Formula; Symmetry; System; Theory; Remark; Atomic volume [A^3/atom]; experiment
As₄Ga₃In₅P₄; Cm, monoclinic; -; r2SCAN; -; 24.9; -
orthorhombic LaO₃Ti; Pnma, orthorhombic; +0.8% uniaxial strain along [001]; r2SCAN; -; 12.3; unstrained LaO3Ti (Pnma): volume = 12.52 Å³/atom (diffraction)
HgS₂Te₃Zn₄; Cm, monoclinic; -1.5% biaxial strain in the (001) plane; Stillinger-Weber (force field); -; 25.4; -
Mo₂SSe₃; Pmm2, orthorhombic; -; HSE06+D3; -; 19.5; -
AlPd; Cmcm, orthorhombic; -; SG4; -; 14.6; -
CuGa2PS2; I-4m2; -; PET-MAD-S 1.6 (machine-learned potential); -; 19.2; -
CuIO₆Sr; P3̄1c, trigonal; -3% biaxial strain in the (0001) plane; PBEsol; -; 13.2; -
Ir₃MoTi₄; I4/mmm, tetragonal; -; PBEsol; -; 14.6; -
SrSnZr2O6; R3; at 4 GPa; SevenNet-l3i5 (machine-learned potential); -; 14.6; -
Ga₂Hf₄S; C2/m, monoclinic; -; PET-OMat-S (machine-learned potential); -; 18.9; -
Ba₂CdF₂Se₂; P4̄m2, tetragonal; -; HSE06; -; 25.2; -
Cd₂SeTe₃Zn₂; Amm2, orthorhombic; -; HSE06; -; 30.5; -
O₃Sc₂; R3̄c, rhombohedral; -; MACE-MPA-0+D3(BJ) (machine-learned potential); -; 11.7; O3Sc2 (Ia-3): volume = 11.92 Å³/atom (diffraction)
In₃Mn₂; P4/m, tetragonal; -; PBEsol; not the ground state; 17.9; -
In₂Ta₃; R3̄m, rhombohedral; at 2 GPa; CHGNet 0.3.0 (machine-learned potential); -; 19.3; -
Ga2Sn4BiAs; Aem2; -; PET-OMat-S (machine-learned potential); -; 32.9; -
Br₈C₁₀N₂; P2₁/c, monoclinic; at 2 GPa; rVV10; -; 18.2; -
Ge₃SeSn₂Te₄; Imm2, orthorhombic; -; PBEsol; -; 27.2; -
C₂HfSi; R3m, rhombohedral; -; r2SCAN; -; 13.1; -
C₂HfN₂Ti₃; Pmmm, orthorhombic; +1% biaxial strain in the (001) plane; r2SCAN; -; 10.6; -
AlPd₅; P4/mmm, tetragonal; -; r2SCAN; -; 14.6; -
LuCoGe3; I4mm; -; SevenNet-l3i5 (machine-learned potential); -; 17.7; -
Al₁₀MoNb₂Pt₂W; Fmm2, orthorhombic; at 5 GPa; r2SCAN; -; 14.8; -
YFeCd5; P4/mmm; -1.6% biaxial strain in the (110) plane; MACE-MPA-0 (machine-learned potential); not the ground state; 22.6; -
Cd2AlBiO6; R3; -; SevenNet-0 (machine-learned potential); -; 12.3; -
chalcopyrite CuGaS2; I-42d; -3.6% biaxial strain in the (110) plane; r2SCAN; -; 17.8; unstrained CuGaS2 (I-42d): volume = 18.72 Å³/atom (diffraction)
C6H10INO2; P-1; -; r2SCAN+D3(BJ); -; 10.0; volume = 10.57 Å³/atom (293 K, diffraction)
AgPt₅; P6̄2m, hexagonal; -; optB88-vdW; -; 16.2; -
Pt7Co; I4/mmm; -; PBEsol; not the ground state; 14.6; -
Ni₂O₄Ti; Fd3̄m, cubic; -; PBEsol; -; 10.1; -
Cu₄Sn₂Sr; I4/mcm, tetragonal; -; HSE06; -; 18.9; -
C₁₂H₁₂Cl₄AuN₂; P1̄, triclinic; -; rVV10; -; 11.7; -